## Zr2MgN3I [P4/mmm, no. 123]
r2SCAN results
K_0: 112 GPa

## TiFeVO5 [Cm, no. 8]
PET-OMat-S (machine-learned potential) results
K_0: 164 GPa

## Pt6FeCo [I4/mmm, no. 139]
MACE-MPA-0 (machine-learned potential) results
K_0: 250 GPa

## Ni5MnIrFe7 [P4mm, no. 99]
MACE-MPA-0 (machine-learned potential) results
K_0: 180 GPa

## MnFeNi6 [Cmmm]
MACE-MPA-0 (machine-learned potential) results
K_0: 200 GPa

## Zr2SrBaO6 [Pmm2, no. 25]
PBEsol results
K_0: 155 GPa

## IrNdGe3 [I4mm, no. 107]
PET-OMat-S (machine-learned potential) results
K_0: 98 GPa

## VHf [Pm-3m]
CHGNet 0.3.0 (machine-learned potential) results
remark: not the ground state
K_0: 162 GPa

## hcp aluminum, initial structure: hcp
PBE+D3(BJ)-ATM results
K_0: 83 GPa
measured: Al (Fm-3m): bulk modulus = 72.2 GPa (isothermal)

## AlY3N4 [R-3m, no. 166]
r2SCAN results
K_0: 182 GPa

## TaScP2 [P-6m2, no. 187], P-6m2-ordered, unlike-pair fraction 5%
PET-MAD-S 1.6 (machine-learned potential) results
K_0: 130 GPa

## NiPd2Co [Cm, no. 8]
EAM (force field) results
K_0: 173 GPa

## Sn3Zr5 [P63/mcm, no. 193]
PET-OMat-S (machine-learned potential) results
K_0: 100 GPa

## In6P3As2Sb [P-4m2, no. 115]
SevenNet-l3i5 (machine-learned potential) results
K_0: 48 GPa

## LaPt2GeSi [Pmm2]
PET-MAD-S 1.6 (machine-learned potential) results
K_0: 121 GPa

## zinc blende gallium bismuthide
PBEsol results
K_0: 42 GPa

## Ti3VSi3Ge [Pm, no. 6]
PET-OMat-S (machine-learned potential) results
K_0: 144 GPa

## Pb2SeTe [R-3m, no. 166]
LDA results
K_0: 54 GPa

## InAg2Au [P3m1, no. 156]
PET-OMat-S (machine-learned potential) results
K_0: 67 GPa

## cubic potassium bismuthide
r2SCAN results
K_0: 14 GPa

## Hg6TiMg [P-6m2, no. 187]
PET-OMat-S (machine-learned potential) results
K_0: 52 GPa

## Nb2Hf2N3 [R3m, no. 160]
PET-OMat-S (machine-learned potential) results
K_0: 222 GPa

## Co7Nb3W3 [R3m, no. 160]
PET-OMat-S (machine-learned potential) results
K_0: 225 GPa

## GeSi5C5Sn [Cm]
PET-MAD-S 1.6 (machine-learned potential) results
K_0: 172 GPa

## ErNbMo4 [F-43m]
PET-OMat-S (machine-learned potential) results
K_0: 181 GPa

## VGeSi [I4mm, no. 107]
PET-MAD-S 1.6 (machine-learned potential) results
K_0: 156 GPa

## HfNiSi4 [R-3m]
MACE-MPA-0 (machine-learned potential) results
K_0: 110 GPa

## BiAg3 [Pm-3m, no. 221]
SevenNet-l3i5 (machine-learned potential) results
K_0: 64 GPa

## rock-salt InN [Fm-3m]
r2SCAN results
K_0: 189 GPa
measured: bulk modulus = 170 GPa

## ditantalum boride [P-3m1, no. 164]
MACE-MPA-0 (machine-learned potential) results
K_0: 276 GPa

## AgSe3 [P4/mmm, no. 123]
r2SCAN results
K_0: 41 GPa

## In5P2Sb3 [R3m]
PET-MAD-S 1.6+D3(BJ) (machine-learned potential) results
K_0: 51 GPa